Formula & Symmetry & Case & Method & Magnetization M [Bohr magnetons per atom] & experiment \\
\hline
Os4AlGaO8 & #216 & - & PBEsol & 0.19 & - \\
Ta3Co8Al & #160 & - & PBEsol & 0.17 & - \\
Fe5Co4Ni & P4/mmm & - & LDA & 2.05 & Fe5Co4Ni (alloy, Im-3m): saturation moment per atom = 2.126 μB (300 K, VSM saturation at room temperature) \\
HgMnSSe & #8 & +1.5% biaxial strain in the (001) plane & PBEsol & 0.00 & - \\
Fe4TeSO12 & #65 & - & r2SCAN & 0.77 & - \\
AgCoAl2 & #160 & - & PBE & 0.26 & - \\
Ca2FeTaO6 & #123 & - & HSE03 & 0.50 & - \\
bcc Fe & Im-3m & - & PBEsol & 2.16 & saturation moment per atom = 2.22 μB (bulk) \\